Simulation summary

r2SCAN gives hafnium incorporated on the tantalum sublattice in Ta2Zr3C5 [C2/m, No. 12] (1/6 substitution) a substitution energy of -0.74 eV. AM05 gives a neutral barium monovacancy in MgCaBa [I4mm, No. 107] (supercell size: 27 atoms) a mean density of states in a window of roughly ±0.4 eV centred on EF of 1.132 states/eV per atom. PET-OMat-S (machine-learned potential) gives niobium incorporated on the tantalum sublattice in GaMn2Ta [Fm-3m, No. 225] (1/8 substitution) a substitution energy of 0.15 eV. r2SCAN predicts that the (11-20) surface of K4BeP2 [R-3m] (11.0 Å film) has an electron affinity of 1.70 eV. PET-OMat-S (machine-learned potential) predicts that a neutral P-on-Ga antisite (site 7 of 8) in Ga4PAs3 [P3m1] (48-atom cell, from the pure elements) has a ΔEf of 2.29 eV. r2SCAN gives a neutral Rh vacancy (next to 12 Rh) in MoRh7 [Fm-3m] (32-atom cell) a mean density of states in a window of roughly ±0.4 eV centred on EF of 1.109 states/eV per atom. r2SCAN+D3(BJ) predicts that a 2D sheet of BiAlSe [P2_1/m, No. 11] (1L) has a cleavage energy of 0.26 J m-2. HSE06 gives the (0001) surface of Ti2Pt3Zn2 [R-3m] (13.2 Å film) (remark: doubtful: it includes the strain energy of another functional's geometry) a surface formation energy of 0.88 J m-2. r2SCAN gives the (10-11) face of Ni6MgGe6 [P6/mmm, No. 191] (11.4 Å thick) a vacuum work function of 3.91 eV. PBEsol predicts that a neutral oxygen monovacancy in manganese gallate [I-4, No. 82] (35-atom cell, μi = μi(pure element)) has a ΔEf of 3.85 eV. When Ho2O3 (Ia-3) is measured, the volume is 14.91 Å³/atom (diffraction). r2SCAN-L gives holmium oxide [P-3m1, No. 164] (remark: not the ground state) a volume of 13.5 Å^3/atom. HSE12s gives titanium incorporated on the chromium sublattice in Cr2PdTe4 [I4_1/amd, No. 141] (1/8 substitution) a total magnetization of the cell of 20.04 μB and a maximum spin magnetic moment on a single atom of 3.434 μB. r2SCAN predicts that HfTi5Co4Li6 [Amm2] has a volume of 14.9 Å^3/atom. PBEsol gives arsenic incorporated on the bismuth sublattice (site 2 of 2) in BiSrO3 [C2/c, No. 15] (1/8 substitution) a substitution energy of -0.94 eV. r2SCAN gives a neutral calcium monovacancy in Zn2CaRb2Se4 [C2/m, No. 12] (supercell size: 36 atoms) an average displacement of first-nearest-neighbor atoms away from the defect site of -0.036 Å and a largest displacement magnitude among host-lattice atoms of 0.128 Å. r2SCAN gives Sn5Mo [I4/mcm, No. 140] a mean density of states in a window of roughly ±0.4 eV centred on EF of 0.244 states/eV per atom. LDA predicts that a neutral H interstitial in YbCu4Cd [F-43m] (24-atom cell) (remark: doubtful) has a mean density of states in a window of roughly ±0.4 eV centred on EF of 0.434 states/eV per atom. HISS predicts that the (010) face of Ta4CN [C2/m, No. 12] (7.7 Å thick) (remark: doubtful: it includes the strain energy of another functional's geometry) has a surface formation energy of 3.63 J m-2. HSEsol gives a neutral aluminum monovacancy (site 2 of 2) in Al2GaIn3P6 [Pm, No. 6] (supercell size: 24 atoms) (remark: doubtful: the moment doesn't fit the electron count, so bands are partly filled on this k-mesh) a calculated width of the largest electronic gap close to EF of 1.124 eV, a calculated gap between the highest occupied and lowest unoccupied levels of 0.000 eV, a total magnetization of the cell of 1.246 μB and a maximum spin magnetic moment on a single atom of 0.322 μB. HSE06 predicts that Sc3AsS2 [C2/m, No. 12] has an elastic-constant Debye temperature TD of 486.8 K. MACE-MPA-0 (machine-learned potential) gives ZnRh4Hf2Sc [R-3m, No. 166] a softest optical mode frequency at q = 0 (negative if unstable) of 73.99 cm^-1. PBEsol predicts that the (110) face of Ru2BaO8 [C2/m, No. 12] (9.4 Å thick) has a vacuum work function of 5.64 eV. PBEsol gives the (11-20) surface of KOsF6 [R-3] (7.5 Å film) an IP of 7.10 eV. MACE-MPA-0 (machine-learned potential) predicts that CdZn15S10Te6 [P3m1, No. 156] (mid pair) has a defect–defect interaction energy (negative if attractive) of -0.041 eV. HSE06 gives Hg substituting for Ag in LiAgAl2Se4 [I-42m] (1 in 5) a calculated width of the largest electronic gap close to EF of 2.029 eV. LDA gives the (100) face of Al5P3As2 [C2, No. 5] (17.6 Å thick) an electron affinity of 4.83 eV. PBEsol gives AuCa2O2Cl [R-3m, No. 166] a bulk modulus B of 65 GPa. PBEsol predicts that cobalt incorporated on the nickel sublattice in Cu2NiO4 [Fddd, No. 70] (1/4 substitution) has a substitution energy of -0.80 eV. PBEsol predicts that the (010) face of barium calcium tungstate [C2/m, No. 12] (11.8 Å thick) has an IP of 5.27 eV. PBEsol gives the (11-20) surface of Lu2O2Se [P63/mmc] (5.6 Å film) an IP of 4.96 eV. r2SCAN gives CuRhTi6 [I4/mmm, No. 139] a volume of 15.7 Å^3/atom. r2SCAN gives the (110) surface of Co2GaGe [Fm-3m] (6.1 Å film) (remark: doubtful) a vacuum work function of 4.70 eV.